Calculations on orthorhombic GaInAsSb in Pmm2 ([100] axis strained uniaxially by -1.5%) with MACE-MPA-0+D3(BJ) (machine-learned potential) yield a strain-induced change in total energy of 0.986 meV per atom and a σ (uniaxial, tension positive) of -0.749 GPa.
Calculations on trigonal Al2TaTi3N2 in P3m1 with LDA (remark: doubtful: it includes the strain energy of another functional's geometry) yield a formation energy per atom of -1.3 eV atom⁻¹.
With r²SCAN+D3(BJ)-ATM, we obtain for MgHF in I212121 a computed band gap E_g of 5.6 eV.
Calculations on rhombohedral Zn2Cd2MgO5 in R3m (-1% (10-10) biaxial strain) with GGA-PBEsol (remark: without LO-TO splitting) yield an ω_max(Γ) of 611 1/cm.
Calculations on trigonal VNb2Hf2N5 in P3m1 with rSCAN (remark: doubtful: it includes the strain energy of another functional's geometry) yield a formation energy per atom of -1.4 eV atom⁻¹.
With GGA-PBEsol, we obtain for orthorhombic ordered Ga0.5Al0.5N in Pmmn (-2% (100) biaxial strain) a strain-induced change in total energy of 14.24 meV per atom and an avg. in-plane stress (+ = tension) of -13.17 GPa.
With r²SCAN, we obtain for MgP2 in Pna21 a formation energy per atom of -0.5 eV atom⁻¹.
Calculations on NaInSeTe in I212121 with SevenNet-0 (machine-learned potential) (remark: doubtful: it relaxed to a cell whose proportions differ from the given one's by over 8%) yield a volume of 36 Å³/atom.
With GGA-PBEsol, we obtain for Ga2Al2P3N in R3m a bulk modulus of 98 GPa.
Calculations on monoclinic La4S2TeSeH4 in C2/m (+1.5% (010) biaxial strain) with r²SCAN yield a lowest zone-center optical phonon frequency (negative if imaginary) of 78.71 1/cm, a ⟨ε_∞⟩ of 7.242 and a zero-frequency electronic refractive index (directional average) of 2.691.
Calculations on tetragonal GaIn4P4As in I-4m2 with HSE (remark: without LO-TO splitting) yield an ω_max(Γ) of 347 1/cm.
Calculations on double perovskite YBa2SbO6 in Fm-3m with GGA-PBEsol yield a formation energy per atom of -2.8 eV atom⁻¹.
With rVV10, we obtain for hexagonal ScCsS2 in P63/mmc ([1-100] axis strained uniaxially by -4.5%) a volume of 25 Å³/atom.
With GGA-PBEsol, we obtain for orthorhombic copper germanium sulfide in Imm2 ([010] axis strained uniaxially by -2.25%) a computed band gap E_g of 0.0 eV. Experimentally, unstrained Cu2GeS3 (Cc) has a band gap of 1.59 eV (exciton photoluminescence).
With SCAN+rVV10, we obtain for ZrTaAlC in P-6m2 a formation energy per atom of -0.7 eV atom⁻¹.
With HSE06+D3(BJ), we obtain for monoclinic TiSnHfSe6 in Cm a computed band gap E_g of 0.6 eV.
Calculations on orthorhombic VBaN3 in Cmcm with HSE (remark: without LO-TO splitting) yield an ω_max(Γ) of 1201 1/cm.
Calculations on Cu2ZnCdV2O8 in C2/m (+4.5% biaxial strain in the (001) plane) with GGA-PBEsol (remark: without LO-TO splitting) yield an ω_max(Γ) of 802 1/cm.
Calculations on orthorhombic TiW2Ta in Imm2 with PBEsol+DMFT yield a max. long-lived d moment (PM state) of 0.120 μB, an instantaneous d-shell moment (maximum over sites) of 1.589 μB and a m*/m_band of 1.046.
Calculations on tetragonal NiIr5 in P4/mmm with HSE (remark: without LO-TO splitting) yield an ω_max(Γ) of 271 1/cm.
Calculations on trigonal ScGeIO6 in P312 (in the ScPbIO6 lattice) with GGA-PBEsol yield a computed minimum vertical band gap of 1.706 eV.
With LDA (VWN), we obtain for CsCl-type H4NF a computed minimum vertical band gap of 6.363 eV.
With r²SCAN, we obtain for La2Fe2O3S2 in I4/mmm a lowest zone-center optical phonon frequency (negative if imaginary) of 62.37 1/cm.
Calculations on monoclinic Al2CaSrSi2O8F2 in C2 (-2.25% biaxial strain parallel to (010), zero out-of-plane strain) with GGA-PBEsol yield a strain-induced change in total energy of 10.92 meV per atom and an avg. in-plane stress (+ = tension) of -7.374 GPa.
With MS2, we obtain for Ta3Ir in Pm-3n a formation energy per atom of -0.5 eV atom⁻¹.
Calculations on trigonal Mo3S2Se4 in P-3m1 with r²SCAN yield an electronic DOS in a window of about ±0.2 eV centered on the Fermi energy of 0.414 states/eV per atom.
Calculations on rhombohedral SnPS3 in R-3 (ε = -3% along [11-20], all other strain components zero) with r²SCAN+rVV10 yield a lowest zone-center optical phonon frequency (negative if imaginary) of 49.88 1/cm.
Calculations on triclinic Hg4Pb2Se3S3 in P1 (+2% (001) biaxial strain) with evGW0@r²SCAN yield a computed band gap E_g of 2.1 eV.
With PET-MAD-S 1.6 (machine-learned potential), we obtain for hexagonal ZrTa2N3 in P63/mmc an elastic stiffness coefficient c44 of 211.0 GPa, a Poisson's ratio (Voigt–Reuss–Hill average) of 0.223, a longitudinal sound velocity v_l (polycrystalline) of 6.250 km/s, a v_t (polycrystal) of 3.730 km/s and a Debye temperature from elastic wave velocities of 547.3 K.
With HSE06+D3(BJ), we obtain for Ti2SSe2Te in P3m1 a formation energy per atom of -1.2 eV atom⁻¹.
With r²SCAN, we obtain for monoclinic Sn2Ag in C2/m a volume of 24 Å³/atom.
Calculations on GeHf2C3 in P3m1 with GGA-PBEsol (remark: doubtful) yield a ⟨ε_∞⟩ of 14.40 and a zero-frequency electronic refractive index (directional average) of 3.796.